| compound | space group | measured | functional | result |
|---|---|---|---|---|
| Na2 O3 Te1 | #14 | volume 14.67 Å³/atom (diffraction) | r²SCAN+rVV10 | cell volume per atom 14 Å³ per atom |
| O8 Pt3 Zn2 | #12 | - | r2SCAN | Debye average elastic wave velocity (vm) 2.55 km/s; max. P-wave velocity VP over all directions 5.98 km/s; slowest speed of sound in any crystal direction 1.78 km/s; polycrystalline specific acoustic impedance ρv_L 45.0 MRayl; Cahill minimum thermal conductivity κ_min at 300 K 0.93 W/m·K |
| O4-LiCoO2 | #186 | LiCoO2 (R-3m): formation enthalpy -678.1 kJ/mol (powder, 298 K, high-temperature oxide melt drop solution calorimetry) | r2SCAN | E_f -1.7 eV atom⁻¹ |
| Ba1 H1 N1 | #129 | - | HSE06 | calculated bandgap energy 2.5 eV |
| BaNi2Sb2 | I4/mmm | - | r²SCAN+rVV10 | crystal density 7.36 g/cm³; energy relative to competing phases 19 meV atom⁻¹; cohesive energy (E_coh) 4.12 eV atom⁻¹; DOS(EF) 0.52 per eV per atom |
| Cs2TiGe3O9 | P-6c2 | - | r²SCAN+rVV10 | E_f -2.2 eV atom⁻¹ |
| Li1 N1 Ni1 | #26 | - | r2SCAN | maximum local magnetic moment 0.83 μ_B; spontaneous magnetization 0.00 T; FM stabilisation energy against the most favourable competing order -93 meV per magnetic atom |
| Cu1 Sn1 Th1 | #187 | - | r2SCAN | cell volume per atom 24 Å³ per atom |
| ordered GaBr1.5Cl0.5 | #8 | - | r²SCAN+rVV10 | net magnetization 0.0 μB per atom |
| Hg1 O3 Te1 | #39 | - | r2SCAN | optical permittivity ε_opt 5.77 |
| Nd3 Sb5 Zr1 | #193 | - | r²SCAN+rVV10 | crystal density 7.65 g/cm³; energy relative to competing phases 39 meV atom⁻¹; DOS(EF) 0.39 per eV per atom |
| Na3Cu4Se4 | P2/m | - | PBEsol | E_f -0.6 eV atom⁻¹ |
| Ga2 Pd4 Sr1 Y1 | #187 | - | PBEsol | E_f -0.8 eV atom⁻¹ |
| La1 Mg2 Pd1 | #63 | - | r2SCAN | crystal density 5.13 g/cm³; energy relative to competing phases -29 meV atom⁻¹; cohesive energy (E_coh) 3.40 eV atom⁻¹; DOS(EF) 0.52 per eV per atom |
| B1 LuN | - | - | r2SCAN | net magnetization 0.0 μB per atom |
| B2 Ti3 Y1 | #191 | - | PBEsol | cell volume per atom 15 Å³ per atom |